First-principles data

crystal, symmetry, case, method, result, observed
LaNi2Bi2, "P4/nmm, tetragonal", -, DFT (r2SCAN), electric field gradient V_zz at La 0.61 ×10²¹ V/m²; η of the EFG at La 0.00; La quadrupolar coupling magnitude 3.05 MHz; highest nuclear quadrupole resonance frequency of lanthanum 0.653 MHz, -
BaSr2WN4, Pbca, -, DFT (r2SCAN), mean atoms-in-molecules (AIM) basin volume for Ba 27.3 Å³; mean atoms-in-molecules (AIM) basin volume for Sr 18.2 Å³; mean atoms-in-molecules (AIM) basin volume for W 12.3 Å³; mean atoms-in-molecules (AIM) basin volume for N 19.6 Å³, -
AlSnO3, "P-31m, trigonal", -, DFT (r2SCAN), valence-band hole effective mass within the ab plane 2.0 mₑ; m_h* along c 0.27 mₑ, -
C15 Laves phase CeMg2, -, -, DFT (r2SCAN), absorption cross section per unit volume of a small sphere in water from 400 to 700 nm 24 μm²/μm³; absorption cross section per unit volume of a small sphere in water from 700 to 1350 nm 4.6 μm²/μm³, -
Zr2Cu2P3, C2/m, -, DFT (r2SCAN), bare conduction-electron plasma energy E_p 2.43 eV; lowest bare plasma energy over all polarisations 2.20 eV; lowest-energy plasmon 19.05 eV; fraction of incident sunlight absorbed by an opaque specimen 50 %; fraction of daylight transmitted by a 10-nm-thick film 27 %; spectral width of the indefinite-permittivity range 0.00 eV, -
La3NbSb5, "P6_3/mcm, hexagonal", 121Sb nuclear gamma resonance (NGR) spectrum, r²SCAN+rVV10, mean isomer shift δ with respect to InSb 0.35 mm/s, -
Na2BiCl6, C2/m, -, r²SCAN+rVV10, electric field gradient V_zz at Na 0.24 ×10²¹ V/m²; η of the EFG at Na 0.42; Na quadrupolar coupling magnitude 0.610 MHz; highest nuclear quadrupole resonance frequency of sodium 0.314 MHz; electric field gradient V_zz at Bi 4.44 ×10²¹ V/m²; η of the EFG at Bi 0.51, -
ordered Sr0.5Ca0.5CuSi, "P-3m1, trigonal", -, DFT (r2SCAN), plasma frequency 5.04 eV; Fermi-surface rms average of v_F 5.30 ×10⁵ m/s; resistivity–mean free path product (ρλ) 13.5 ×10⁻¹⁶ Ω m²; smallest intraband plasma frequency 1.16 eV; Drude plasma energy (maximum over directions) 6.11 eV; product of resistivity and electron mean free path along the most favourable axis 9.58 ×10⁻¹⁶ Ω m², -
half-Heusler HfPtGe, -, -, DFT (r2SCAN), ΔE(VB1–VB2) 0.00 eV, -
Ca6Zn2O, "P2_1/c, monoclinic", -, DFT (r2SCAN), average volume per atom 27.4 Å3/atom, -
Fe2Pd9Sb, "P4/mmm, tetragonal", -, DFT (r2SCAN), largest sphere-integrated spin magnetisation 3.62 Bohr magnetons, -
Y3SnB, "Pm-3m, cubic", -, DFT (r2SCAN), B_0 69 GPa, -
C14H10CdN6S2, "P-1, triclinic", -, r²SCAN+rVV10, occupation n_1s per H atom 0.7; normalized first moment of the occupied H 1s projected density of states about the VBM -6.26 eV; occupation n_3p per S atom 4.4; normalized first moment of the occupied S 3p projected density of states about the VBM -2.05 eV, -
FeGe4P4, "P1, triclinic", -, DFT (r2SCAN), energy above the convex hull 72 meV atom⁻¹; crystal binding energy relative to isolated atoms 3.87 eV/atom; mass density 5.01 g/cm^3, -
Ba3Pu2MoO9, "P2/m, monoclinic", -, DFT (r2SCAN), net magnetization 0.49 T; spin polarization ratio at the Fermi level 100 %, -
ZnMnCr2F8, "C2/m, monoclinic", -, r²SCAN+U, occupation n_2p per F atom 5.7; normalized first moment of the occupied F 2p projected density of states about the VBM -6.32 eV, -
RhSbTe4, P2/m, -, r²SCAN+rVV10, occupation n_4d per Rh atom 8.3; centroid of the occupied Rh 4d PDOS (E_F = 0) -2.90 eV; occupation n_5s per Sb atom 1.8; centroid of the occupied Sb 5s PDOS (E_F = 0) -9.58 eV; occupation n_5p per Sb atom 2.9; occupation n_5s per Te atom 1.9, -
SnGe6Se8, "R-3, rhombohedral", -, hybrid DFT (HSE06), computed band-gap energy 0.87 eV, -
C16H30CrO4P2, "P-1, triclinic", -, r²SCAN+rVV10, electric field gradient V_zz at Cr 4.25 ×10²¹ V/m²; η of the EFG at Cr 0.06; Cr quadrupolar coupling magnitude 15.4 MHz; highest nuclear quadrupole resonance frequency of chromium 7.71 MHz; electric field gradient V_zz at P -7.04 ×10²¹ V/m²; η of the EFG at P 0.05, -
Li3Si9B36C, "R3m, rhombohedral", -, DFT (r2SCAN), Im ε_inter at ħω = 3 eV 0.46; Im ε_inter at ħω = 5 eV 11, -
B2 FeCo, "Pm-3m, cubic", -, DFT (r2SCAN), modulus of rigidity (G) 119 GPa; Young modulus 297 GPa; Poisson's ratio 0.25; mass density 8.34 g/cm^3; bulk modulus (K) 201 GPa; universal anisotropy index A^U 0.49, "density 8.2 g/cm³ (wairauite), bulk modulus 188 GPa (300 K)"
nitinol, "I4/mmm, tetragonal", -, DFT (r2SCAN), formation energy -0.35 eV/atom, TiNi (phase not stated): formation enthalpy -15.9 kcal/mol (298 K)
Y4NiSe2S, "P2/m, monoclinic", -, DFT (r2SCAN), computed band-gap energy 0.00 eV, -
schreibersite (triiron phosphide), -, -, DFT (r2SCAN), PDOS(E_F) of iron 3d orbitals per eV per atom of Fe 0.52; PDOS(E_F) of phosphorus 3p orbitals per eV per atom of P 0.18, -